Simulation summary

[DFT (r2SCAN)] Pd (palladium) (space group Fm-3m): isotropic shear modulus μ (Hill approximation) = 37.89 GPa, E_Hill = 106.5 GPa, elastic stiffness constant C11 = 213.8 GPa, elastic stiffness constant C12 = 174.7 GPa, elastic stiffness constant C44 = 58.96 GPa, ν (Hill average) = 0.406; vs experiment: shear modulus = 43.6 GPa (fcc, 298 K, annealed), Young's modulus = 123 GPa (polycrystal, 293 K), C11 = 226.2 GPa (280 K), C12 = 176 GPa (cubic, single crystal), C44 = 71.7 GPa (single crystal, 300 K, adiabatic), Poisson's ratio = 0.39 (fcc, 298 K, annealed)
[DFT (PBE)] AlInO3 (space group R3m): isotropic shear modulus μ (Hill approximation) = 85.75 GPa, E_Hill = 222.3 GPa, elastic stiffness constant C11 = 285.2 GPa, elastic stiffness constant C12 = 141.3 GPa, elastic stiffness constant C13 = 120.8 GPa, elastic stiffness constant C33 = 301.4 GPa
[PET-OMat-S (machine-learned potential)] Bi2In2Ni3 (space group C2/m): isotropic shear modulus μ (Hill approximation) = 33.11 GPa, E_Hill = 87.74 GPa, ν (Hill average) = 0.325, polycrystalline longitudinal elastic wave velocity v_l = 3.580 km s⁻¹, polycrystalline shear wave velocity = 1.822 km s⁻¹, Debye temperature from elastic constants = 225.5 K
[PET-OMat-S (machine-learned potential)] Al6Ga3InSc2P12 (space group P1): isotropic shear modulus μ (Hill approximation) = 31.31 GPa, E_Hill = 82.10 GPa, highest zone-center phonon frequency of the computed cell = 420.5 cm-1, formation energy referenced to the Pm phases of InGaAl2P4 and ScGaAl2P4 = 0.444 meV atom⁻¹
[SevenNet-0+D3(BJ) (machine-learned potential)] CdCl2 (cadmium(II) chloride) (space group P-3m1): isotropic shear modulus μ (Hill approximation) = 8.45 GPa, E_Hill = 21.92 GPa, elastic stiffness constant C11 = 49.76 GPa, elastic stiffness constant C12 = 18.89 GPa, elastic stiffness constant C13 = 7.41 GPa, elastic stiffness constant C33 = 18.77 GPa
[SevenNet-l3i5 (machine-learned potential)] Zr4LuLa3O14 (space group R-3m): isotropic shear modulus μ (Hill approximation) = 79.57 GPa, E_Hill = 204.4 GPa, highest zone-center phonon frequency of the computed cell = 729.8 cm-1
[DFT (PBEsol)] Sr2TeSe (space group P4/mmm): isotropic shear modulus μ (Hill approximation) = 24.80 GPa, E_Hill = 61.55 GPa, highest zone-center phonon frequency of the computed cell = 154.3 cm-1, formation energy referenced to the Fm-3m phases of SrTe and SrSe = 39.85 meV atom⁻¹, ν (Hill average) = 0.241, polycrystalline longitudinal elastic wave velocity v_l = 3.899 km s⁻¹
[PET-OMat-S (machine-learned potential)] Na4PdAu3Pb4 (space group C222): isotropic shear modulus μ (Hill approximation) = 11.50 GPa, E_Hill = 31.60 GPa, highest zone-center phonon frequency of the computed cell = 164.6 cm-1, formation energy referenced to the Fmmm phases of NaAuPb and NaPdPb = -3.105 meV atom⁻¹
[SevenNet-l3i5 (machine-learned potential)] fcc iridium (space group Fm-3m): isotropic shear modulus μ (Hill approximation) = 122.7 GPa, E_Hill = 329.9 GPa, elastic stiffness constant C11 = 461.6 GPa, elastic stiffness constant C12 = 300.5 GPa, elastic stiffness constant C44 = 162.6 GPa, ν (Hill average) = 0.345; vs experiment: shear modulus = 210 GPa (fcc, 298 K, annealed), Young's modulus = 520 GPa (polycrystal, annealed), C11 = 580 GPa (single crystal, 300 K), C12 = 242 GPa (fcc, 298 K), C44 = 256 GPa (single crystal, 300 K), Poisson's ratio = 0.26 (fcc, 298 K, annealed)
[DFT (r2SCAN)] Mn3MgC (space group Pm-3m) (remark: doubtful): isotropic shear modulus μ (Hill approximation) = 84.52 GPa, E_Hill = 191.5 GPa, elastic stiffness constant C11 = 207.6 GPa, elastic stiffness constant C12 = 26.62 GPa, elastic stiffness constant C44 = 80.76 GPa, ν (Hill average) = 0.133
[PET-MAD-S 1.6 (machine-learned potential)] Be6TeS5 (space group Cm): isotropic shear modulus μ (Hill approximation) = 61.17 GPa, E_Hill = 149.8 GPa, highest zone-center phonon frequency of the computed cell = 613.9 cm-1, formation energy referenced to the F-43m phases of BeS and BeTe = 52.62 meV atom⁻¹, ν (Hill average) = 0.225, polycrystalline longitudinal elastic wave velocity v_l = 7.529 km s⁻¹
[PET-OMat-S (machine-learned potential)] Ir3Co (space group Pm-3m): isotropic shear modulus μ (Hill approximation) = 167.9 GPa, E_Hill = 417.5 GPa, enthalpy of mixing ΔH_mix with respect to pure Fm-3m iridium and Fm-3m cobalt = 33.81 meV atom⁻¹, ν (Hill average) = 0.243, polycrystalline longitudinal elastic wave velocity v_l = 5.060 km s⁻¹, polycrystalline shear wave velocity = 2.947 km s⁻¹
[PET-OMAD-S (machine-learned potential)] Si2GeC (space group P-4m2): isotropic shear modulus μ (Hill approximation) = 63.95 GPa, E_Hill = 163.5 GPa, ν (Hill average) = 0.278, polycrystalline longitudinal elastic wave velocity v_l = 7.304 km s⁻¹, polycrystalline shear wave velocity = 4.048 km s⁻¹, Debye temperature from elastic constants = 544.6 K
[MACE-MPA-0 (machine-learned potential)] SnSi4C5 (space group R3m): isotropic shear modulus μ (Hill approximation) = 124.9 GPa, E_Hill = 307.2 GPa, elastic stiffness constant C11 = 374.8 GPa, elastic stiffness constant C12 = 108.6 GPa, elastic stiffness constant C13 = 78.30 GPa, elastic stiffness constant C33 = 428.7 GPa
[MACE-MPA-0 (machine-learned potential)] ZrHfSr2O6 (space group C2/m): isotropic shear modulus μ (Hill approximation) = 83.61 GPa, E_Hill = 212.4 GPa, highest zone-center phonon frequency of the computed cell = 762.6 cm-1, formation energy referenced to the Imma phases of SrHfO3 and SrZrO3 = 1.079 meV atom⁻¹, ν (Hill average) = 0.271, polycrystalline longitudinal elastic wave velocity v_l = 6.477 km s⁻¹
[PET-OMAD-S (machine-learned potential)] Cd3Pb9SeS5Te6 (space group Cm): isotropic shear modulus μ (Hill approximation) = 20.39 GPa, E_Hill = 53.68 GPa, highest zone-center phonon frequency of the computed cell = 198.4 cm-1, formation energy referenced to the R-3m phases of Pb3CdSe2Te2 and Pb3CdS2Te2 = 0.653 meV atom⁻¹, ν (Hill average) = 0.317, polycrystalline longitudinal elastic wave velocity v_l = 3.099 km s⁻¹